IrTiZrHf (space group Imm2, orthorhombic) by r²SCAN → average volume per atom 18.4 A^3/atom
CaGe2Br6 (space group C2/m, monoclinic) by r2SCAN+rVV10 → average volume per atom 30.1 A^3/atom
RhLi4H6 (space group R-3c, rhombohedral) by r²SCAN → average volume per atom 8.6 A^3/atom
SnUK2Te4 (space group P2/m, monoclinic) by r2SCAN+rVV10 → average volume per atom 36.2 A^3/atom
ZnCuIrSr (space group R3m, rhombohedral) by r²SCAN → average volume per atom 21.2 A^3/atom
HfCu2KBr8 (space group P-1, triclinic) by r2SCAN+rVV10 → average volume per atom 29.9 A^3/atom
Pr4Se3O10F6 (space group C2/c, monoclinic) by r²SCAN → average volume per atom 14.4 A^3/atom; vs experiment: volume 14.25 Å³/atom (diffraction)
Sn4In9S17 (space group Pbam, orthorhombic) by r²SCAN → average volume per atom 22.4 A^3/atom
CsCl-type RbBr (space group Pm-3m) by r2SCAN+rVV10 → average volume per atom 33.9 A^3/atom; vs experiment: RbBr (Fm-3m): volume 40.65 Å³/atom (diffraction)
GaCo10B3 (space group Fm-3m, cubic) by r²SCAN → average volume per atom 9.9 A^3/atom
Ba6As3Se (space group P21/c, monoclinic) by r2SCAN+rVV10 → average volume per atom 40.3 A^3/atom
Zn2NiTeO6 (space group C2/c) by r2SCAN+U → average volume per atom 10.8 A^3/atom
AlPd5Se (space group P4/mmm, tetragonal) by r²SCAN → average volume per atom 15.8 A^3/atom
Ag8Pd4Ba (space group I4/mmm, tetragonal) by r²SCAN → average volume per atom 18.7 A^3/atom
Sn2AuCa (space group Cmcm, orthorhombic) by r²SCAN → average volume per atom 24.8 A^3/atom
GaZrSc2O (space group P4/mmm, tetragonal) by r²SCAN → average volume per atom 16.6 A^3/atom